Simulation summary

## CsBi2Br7 (P-1), (011) slab, outermost layer 2 Br, subsurface CsBr, from the bulk band edges
hybrid DFT (HSE06) results
ionization potential: 7.2 eV

## Ca3CuIrO6 (C2/c), (010) slab, outermost layer Ca2O2, subsurface Ca, from the bulk band edges
hybrid DFT (HSE06) results
ionization potential: 3.8 eV

## Ba3Cr2WO9 (P63/mmc), (10-12) surface, ending in Ba (out of BaO2) over half a plane of Ba, 2 O (out of BaO2), Cr, 2 O, O, Ba, Cr2W2O8, Ba, O, 2 O, Cr and BaO2, from the bulk band edges
r2SCAN+U results
ionization potential: 3.5 eV

## Ag2GaAlSe4 (I-4), (101) slab, outermost layer Se, subsurface Al, from the bulk band edges
hybrid DFT (HSE06) results
ionization potential: 6.3 eV

## SiAsSe3 (R-3), (01-18) slab, outermost layer Se, subsurface Se, As (out of SiAs), Si (out of SiAs), Se, Se and Se, from the bulk band edges
hybrid DFT (HSE06) results
ionization potential: 5.6 eV

## orthorhombic SrSnO3 (Pnma), (100) surface, ending in O over SrSnO, from the bulk band edges
hybrid DFT (HSE06) results
ionization potential: 7.6 eV
experimental value: SrSnO3 (Pnma): ionisation energy = 7.923 eV (film, 11 nm, in situ UPS)

## CsB9H14 (P-1), (100) surface, ending in H (out of BH) over 2 H (out of B2H5), half a plane of H, half a plane of H, B2H3 (out of B2H5), B, B (out of BH) and BH, from the bulk band edges
DFT (r2SCAN) results
ionization potential: 6.1 eV

## Rb2CoF4 (I4/mmm), (100) slab, outermost layer Rb2CoF4, subsurface Rb2CoF4, from the bulk band edges
r2SCAN+U results
ionization potential: 4.9 eV

## yttrium fluoroselenide (P21/m), (10-1) slab, outermost layer Se, subsurface Y (out of YSe) and Se, from the bulk band edges
hybrid DFT (HSE06) results
ionization potential: 6.5 eV

## MgZn2Se3 (Cc), (010) slab, outermost layer MgZnSe2, subsurface MgZnSe2, from the bulk band edges
DFT (r2SCAN) results
ionization potential: 6.1 eV

## Sr5W3O14 (Cc), (001) slab, outermost layer Sr, subsurface Sr and O, from the bulk band edges
hybrid DFT (HSE06) results
ionization potential: 4.2 eV

## CaAl2O(BO3)2 (R-3c), (0001) slab, outermost layer a half-occupied layer of Ca, subsurface O3B, from the bulk band edges
hybrid DFT (HSE06) results
ionization potential: 6.0 eV

## TaWO5 (C2/c), (11-2) slab, outermost layer O, subsurface O, O and Ta2W2O4, from the bulk band edges
r2SCAN+U results
ionization potential: 6.9 eV

## Ga2TeSe2 (I41md), (101) surface, ending in half a plane of Ga over 3 Se, from the bulk band edges
hybrid DFT (HSE06) results
ionization potential: 5.5 eV

## luzonite-type InGa3P4 (P-43m), (210) slab, outermost layer a half-occupied layer of Ga, subsurface P, from the bulk band edges
DFT (r2SCAN) results
ionization potential: 5.2 eV

## Cu2HgSiS4 (Pmn21), (110) surface, ending in HgS over CuS, from the bulk band edges
DFT (r2SCAN) results
ionization potential: 5.0 eV